First-principles data

Experiment gives Ba2As (I4/mmm) a volume of 38.07 Å³/atom (diffraction). When Ba$_{2}$As in I4/mmm, no. 139 is calculated with r²SCAN+rVV10, the volume per atom is 37 Å³ per atom. When Li$_{2}$AuF$_{6}$ in P4$_{2}$/mnm, no. 136 is calculated with DFT-r2SCAN, the calculated density is 5.21 g/cm³, the signed distance to the hull of all other phases (positive above) is 44 meV per atom and the cohesive energy is 3.34 eV atom⁻¹. We ran r²SCAN+rVV10 on Sn2RuSe6 in P21/m and found that its enthalpy of formation is -0.4 eV atom⁻¹. We ran r²SCAN+rVV10 on SbBr2Cl9 in P-1 and found that its magnetic moment per atom is 0.0 μB per atom. When MnCrF$_{7}$ in C2, no. 5 is calculated with r²SCAN+U+rVV10 (remark: the magnetic order is undecided), the max. atomic moment is 2.40 μ_B, the J$_{s}$ is 0.35 T and the energy advantage of parallel spin alignment over the best alternative arrangement is -1 meV per magnetic atom. When Mn2SiO6 in Pnnm is calculated with r²SCAN+U, the shear modulus μ is 154 GPa and the Young modulus is 389 GPa. When Sc4CS3 in Pnnm is calculated with DFT-r2SCAN, the enthalpy of formation is -1.9 eV atom⁻¹. We ran DFT-r2SCAN on Mo$_{7}$Si$_{3}$ in I$\bar{4}$m2, no. 119 and found that its enthalpy of formation is -0.3 eV atom⁻¹.